At the HSE06 level, the (11-20) surface of TiSiC2 (space group P3m1) (9.7 Å film) shows a calculated band gap of 1.72 eV.
According to PBEsol, a slab model of the (110) surface of iron monoaluminide (ca. 8 Å thick, outermost aluminum exchanged for cobalt) has a calculated band gap of 0.00 eV.
At the PBEsol level, Hf3GeSi2N8 (space group Pm, monoclinic) shows a calculated band gap of 2.03 eV.
According to r²SCAN+D3(BJ), an atomically thin sheet of Hf4TiSnS12 (space group P-1, triclinic) (N = 2 layers) has a calculated band gap of 0.82 eV.
According to PBE, the (10-10) facet of GaVC2 (space group P6_3mc, hexagonal) (film 8.6 angstroms in thickness) has a calculated band gap of 0.22 eV.
According to PW91, a slab model of the (001) surface of copper (≈11-Å-thick layer) has a calculated band gap of 0.00 eV.
As measured, bulk ZnSe (zincblende, F-43m) has a band gap of 2.82 eV (0 K). According to HSE06, the (110) facet of cubic zinc selenide (film 5.9 angstroms in thickness) has a calculated band gap of 2.81 eV.
According to HSE06@PBE, the (11-20) facet of InAlO3 (space group R3c, rhombohedral) (film 5.2 angstroms in thickness) has a calculated band gap of 3.13 eV.
At the PBE+D3 level, an atomically thin sheet of ordered SnS0.5Se1.5 (space group Pm, monoclinic) (N = 3 layers) shows a calculated band gap of 0.64 eV.
In experiments on bulk Te (P3121), the band gap is 0.34 eV (crystalline Te). According to HSE06, the (10-11) facet of trigonal tellurium (film 11.6 angstroms in thickness) has a calculated band gap of 0.00 eV.
According to LDA, the (100) facet of YAgTe2 (space group P-42_1m, tetragonal) (film 13.8 angstroms in thickness) has a calculated band gap of 0.82 eV.
As measured, BN (R3m) has an optical gap of 6.15 eV (film, 1 layer, 4 K, deep-UV reflectance contrast). According to r²SCAN+rVV10, an atomically thin sheet of r-boron nitride (space group R3m, rhombohedral) (N = 3 layers) has a calculated band gap of 4.82 eV.
At the PBE level, the (100) facet of GeSc2SeTe3 (space group Imm2, orthorhombic) (film 8.7 angstroms in thickness) shows a calculated band gap of 0.49 eV.
Experiment gives bulk Sn3N4 (γ, spinel, Fd-3m) a band gap of 1.6 eV (direct, approximate). According to HSE06, the (0001) surface of beta-Sn3N4 (space group P63/m) (5.2 Å film) has a calculated band gap of 0.82 eV.
In the lab, SnSSe (alloy, P-3m1) shows a band gap of 1.59 eV (nanostructure, diffuse reflectance). At the HSE06@PBE level, a sheet of SnSSe (space group C2/m) (2 layers) shows a calculated band gap of 1.48 eV.
According to PBEsol, the (100) surface of HfTiGa2As2 (space group C2) (8.9 Å film) has a calculated band gap of 0.00 eV.